Calculated properties

Experimentally, unstrained Si (4-layer polytype, P63/mmc) has a highest zone-centre phonon of 516 cm⁻¹ (powder, Raman at room temperature). When hexagonal diamond Si (space group P63/mmc) (+2.4% biaxial strain in the (0001) plane) is calculated with DFT-LDA (remark: without LO-TO splitting), the highest Γ-point phonon frequency is 496 cm-1.
We ran DFT (PBEsol) on Hf3GeO8 (space group Cmmm, No. 65) (under an applied pressure of 9 GPa) (remark: doubtful) and found that its hole effective mass mh* harmonically averaged over directions is 0.827 m_e.
When sodium lanthanum titanate (space group P4/mmm, No. 123) (uniaxial strain ε = +1.2% along [010]) is calculated with DFT (PBEsol), the atomic volume is 11.7 Å3/atom.
We ran DFT (PBE) on Ag5FBr4 (space group I4/mmm, No. 139) and found that its electron effective mass is 0.23 m_e.
When Ga3Al3As5Sb (space group Cm, No. 8) is calculated with DFT (r2SCAN), the minimum first-shell coordination distance d_min of Sb is 2.586 Å and the longest Sb bond length in the first coordination shell is 2.610 Å.
We ran DFT (PBE) on RuIr2NbO8 (space group Cmm2, No. 35) and found that its magnetic moment is 0.05 Bohr magnetons per atom.
When TiCrC2 (space group Fd-3m, No. 227) is calculated with SevenNet-0 (machine-learned potential), the bulk modulus B is 270 GPa.
When Hf2Zr2WC5 (space group R-3m, No. 166) ((0001) in-plane biaxial strain of +0.5%) is calculated with DFT (PBEsol), the cell parameter a is 3.246 Å, the lattice constant c is 39.53 Å, the crystallographic density Dx is 10.82 g/cm^3, the avg. NN distance rNN is 2.275 Å, the minimum first-shell coordination distance d_min of Zr is 2.316 Å and the longest Zr bond length in the first coordination shell is 2.328 Å.
In experiments on unstrained NiSe (P63/mmc), the volume is 15.55 Å³/atom (diffraction). When hexagonal nickel selenide (space group P63/mmc, No. 194) ((0001) in-plane biaxial strain of +2%) is calculated with PET-OMat-S (machine-learned potential), the atomic volume is 15.7 Å3/atom.
When SnGeSi4N8 (space group R3m, No. 160) is calculated with rSCAN, the electron effective mass is 0.30 m_e.
When Ta5W5N12 (space group P321) (+3% shear strain between [11-20] and [1-100]) is calculated with DFT (PBEsol), the D(E) averaged from about 0.4 eV below to about 0.4 eV above EF is 0.331 states/eV per atom, the strain energy is 2.386 meV/atom and the tangential stress is 3.488 GPa.
We ran MACE-MPA-0 (machine-learned potential) on hexagonal close-packed germanium and found that its total energy with respect to the Pm-3m structure is 107.1 meV/atom.
When SnO (P4/nmm) is measured, the band gap is 0.7 eV. When SnO (space group F-43m) is calculated with hybrid DFT (HSE06), the calculated E_gap is 0.00 eV.
When chromium disulfide (space group I-42d, No. 122) is calculated with DFT-LDA, the magnetic moment is 0.65 Bohr magnetons per atom.
Measurements on Co (Fm-3m) find a bulk modulus of 182 GPa (300 K). We ran EAM (force field) on β-cobalt and found that its bulk modulus B is 176 GPa.
When InGa3Se3S (space group P3m1, No. 156) ((0001) in-plane biaxial strain of -2%) is calculated with HSE06@PBE, the calculated E_gap is 1.90 eV.
When FeWSn2 (space group P21, No. 4) ((010) in-plane biaxial strain of +1.6%) is calculated with DFT (PBEsol), the D(E) averaged from about 0.2 eV below to about 0.2 eV above EF is 0.791 states/eV per atom, the DOS spin polarization near EF is -51.37 %, the largest local spin magnetic moment μ_spin is 2.142 μB, the strain energy is 6.478 meV/atom and the mean in-plane normal stress in the tension-positive convention is 3.373 GPa.
We ran PBE+D3(BJ) on MoSTe (space group P3m1, No. 156) ((0001) in-plane biaxial strain of -1%) and found that its calculated E_gap is 0.00 eV.
We ran DFT (PBE) on VReS4 (space group P-6m2, No. 187) (under an applied pressure of 2 GPa) and found that its calculated E_gap is 0.00 eV.
We ran PBE+U on Gd3TiCo (space group C2/m) and found that its E_f is 0.06 eV atom⁻¹.
When Pb6SeTe5 (space group P-3m1) (+2% uniaxial strain along [11-20]) is calculated with SevenNet-l3i5 (machine-learned potential), the atomic volume is 34.7 Å3/atom.
In the lab, InN (F-43m) shows a highest zone-centre phonon of 457 cm⁻¹ (film, Raman scattering). We ran RPBE on rock-salt indium nitride (remark: without LO-TO splitting) and found that its highest Γ-point phonon frequency is 236 cm-1.
We ran DFT (PBEsol) on SnSi2O6 (space group C222) (on the lattice of GeSi2O6) and found that its calculated E_gap is 3.29 eV.
When yttrium tantalate (space group P21, No. 4) is calculated with DFT (PBE), the hole effective mass mh* harmonically averaged over directions is 1.843 m_e.
We ran DFT (PBE) on Ta6CN2 (space group P312, No. 149) and found that its atomic volume is 13.6 Å3/atom.
We ran DFT (PBE) on C15 TaV2 (space group Fd-3m) (+2.4% biaxial strain in the (001) plane) and found that its crystallographic density Dx is 10.17 g/cm^3, its avg. NN distance rNN is 2.644 Å, its minimum first-shell coordination distance d_min of Ta is 2.900 Å, its longest Ta bond length in the first coordination shell is 3.109 Å and its lattice strain Δd/d0 of the (001) planes is -2.915 %.
We ran DFT (PBEsol) on D022 VNi3 (space group I4/mmm) (at 4 GPa) and found that its calculated E_gap is 0.00 eV.
When Ga2AlN3 (space group P3m1) is calculated with PET-OMat-S (machine-learned potential), the atomic volume is 11.4 Å3/atom.
When Sc2AgTiN4 (space group P-6m2, No. 187) ((0001) in-plane biaxial strain of -0.5%) is calculated with DFT (PBEsol), the lattice strain Δd/d0 of the (0001) planes is 0.389 %.
We ran MACE-MPA-0 (machine-learned potential) on ZrHf2O6 (space group C222, No. 21) and found that its softest optical mode frequency at q = 0 (negative if unstable) is -35.05 cm-1.
We ran DFT (PBEsol) on InGaAl2N4 (space group I-4, No. 82) and found that its low-frequency dielectric constant is 10.2.
When HfZrTi2Ge4Si4 (space group C222, No. 21) (uniaxial [010] strain of +1.5%, laterally clamped) is calculated with LAK, the D(E) averaged from about 0.4 eV below to about 0.4 eV above EF is 0.330 states/eV per atom.